Computed values

rhombohedral WTeO6 (#148) / DFT (r2SCAN) / calculated smallest direct gap 2.789 eV
vacancy-ordered double perovskite Cs2SnBr6(111), 12.5 Å film / DFT (PBEsol) / calculated smallest direct gap 1.538 eV
monoclinic WMo2S3Se3 (#8), 2D sheet, 2 layers / HSEsol / calculated smallest direct gap 1.557 eV
B1 BaO(110), 5.9 Å film / DFT (PBE) / calculated smallest direct gap 0.944 eV; vs measured: bulk BaO (NaCl type, Fm-3m): smallest direct gap 3.98 eV (single crystal, 2 K, direct gap at X point)
orthorhombic ordered GeSe0.5S0.5 (#26), 2D sheet, 3 layers / GLLB-SC / calculated smallest direct gap 1.820 eV; vs measured: bulk GeSe0.5S0.5 (alloy, Pnma): smallest direct gap 1.38 eV (polarised absorption and photoreflectance)
rhombohedral ordered PbSe0.5Te0.5 (#166) / DFT (r2SCAN) / calculated smallest direct gap 0.926 eV; vs measured: PbSe0.5Te0.5 (alloy, Fm-3m): band gap 0.3 eV (300 K, optical gap)
tetragonal Na3Cl2Br (#139) / DFT (r2SCAN) / calculated smallest direct gap 5.535 eV
tetragonal SiV2MoO10 (#81), 2D sheet, 1 layer / vdW-DF-C09 / calculated smallest direct gap 1.981 eV
polar orthorhombic ZrO2(010), 10.2 Å film / HSE06@PBE / calculated smallest direct gap 5.099 eV; vs measured: bulk ZrO2 (monoclinic, P21/c): smallest direct gap 5.3 eV (electron energy loss spectroscopy)
WMoSe4 (Pmma), sheet, 4 layers / PBE0@PBE / calculated smallest direct gap 2.327 eV; vs measured: bulk WMoSe4 (alloy, P63/mmc): smallest direct gap 1.56 eV (optical absorption at room temperature)
orpiment (As2S3) (#14), 2D sheet, 1 layer / rev-vdW-DF2 / calculated smallest direct gap 2.182 eV; vs measured: bulk As2S3 (phase not stated): smallest direct gap 2.9 eV (single crystal, optical absorption and reflectivity)
trigonal B2NP (#156) / HSE06@PBE / calculated smallest direct gap 1.813 eV
trigonal ordered Cd0.5Zn0.5S0.5Se0.5 (#156) / PBE0@PBE / calculated smallest direct gap 2.764 eV; vs measured: Cd0.5Zn0.5S0.5Se0.5 (wurtzite, P63mc): band gap 2.43 eV (film, 300 K, optical transmission)
hexagonal AgCl(10-10) (#186), 3.6 Å film / HSE06@PBE / calculated smallest direct gap 3.301 eV; vs measured: bulk AgCl (phase not stated): smallest direct gap 5.46 eV (4.2 K, exciton peak plus binding energy, optical absorption)
rhombohedral ordered In0.8Ga0.2P(11-20) (#160), 6.2 Å film / PBE+D3(BJ) / calculated smallest direct gap 0.895 eV; vs measured: bulk In0.8Ga0.2P (alloy, F-43m): band gap 1.54 eV (single crystal, 300 K, direct, absorption)
ScIn3Te4, thin film exposing the (100) face, about 8 Å thick / rSCAN / calculated smallest direct gap 0.890 eV
monoclinic ordered Mg0.5Zn0.5O(010) (#12), 6.0 Å film / hybrid DFT (HSE06) / calculated smallest direct gap 2.573 eV; vs measured: Mg0.5Zn0.5O (alloy, P63mc): band gap 4.5 eV (film)
monoclinic ordered Hf0.5Zr0.5O2(100) (#4), 10.1 Å film / DFT (r2SCAN) / calculated smallest direct gap 3.918 eV
rhombohedral Bi2Te2Se (#166), 2D sheet, 1 layer / hybrid DFT (HSE06) / calculated smallest direct gap 1.720 eV; vs measured: bulk Bi2Te2Se (R-3m): band gap 0.29 eV (maximum of Bi2Te3-Bi2Se3 solid solutions, near this composition)
monoclinic Sn2GeSSe5 (#8) / DFT (r2SCAN) / calculated smallest direct gap 0.788 eV
monoclinic PbSnBr4 (#12), 2D sheet, 2 layers / PBE0@PBE / calculated smallest direct gap 3.957 eV
trigonal GeC5(11-20) (#156), 8.3 Å film / HSE03 / calculated smallest direct gap 1.356 eV
monoclinic Cu2SnS3(010) (#9), 17.5 Å film / DFT (r2SCAN) / calculated smallest direct gap 0.241 eV
trigonal LaYO3 (#164) / DFT (PBE) / calculated smallest direct gap 3.955 eV
zircon-type ScAsO4(110), 7.2 Å film / DFT (PBE) / calculated smallest direct gap 3.103 eV
trirutile-type MgTa2O6(001), 13.8 Å film / PBE0@PBE / calculated smallest direct gap 5.413 eV; vs measured: MgTa2O6 (P42/mnm): optical gap 4.28 eV (at an unstated temperature, from the absorption edge in transmission, on a single crystal)
hexagonal PbBr2 (#186), 2D sheet, 3 layers / GLLB-SC / calculated smallest direct gap 4.730 eV; vs measured: bulk PbBr2 (Pnma): optical gap 3.97 eV (8 K, polarized reflectance)
CsKO (F-43m), (110) surface, 11.7 Å film / HSE06@PBE / calculated smallest direct gap 2.327 eV
trigonal In2AlPAs2(11-20) (#156), 8.4 Å film / HSEsol / calculated smallest direct gap 1.857 eV
rhombohedral BiSbSe3 (#160), 2D sheet, 1 layer / DFT (r2SCAN) / calculated smallest direct gap 1.280 eV
tetragonal ordered Hf0.5Ti0.5Se2 (#141) / DFT-LDA / calculated smallest direct gap 0.803 eV
trigonal Ga2AlPAs2(11-20) (#156), 6.0 Å film / HSE06@PBE / calculated smallest direct gap 1.268 eV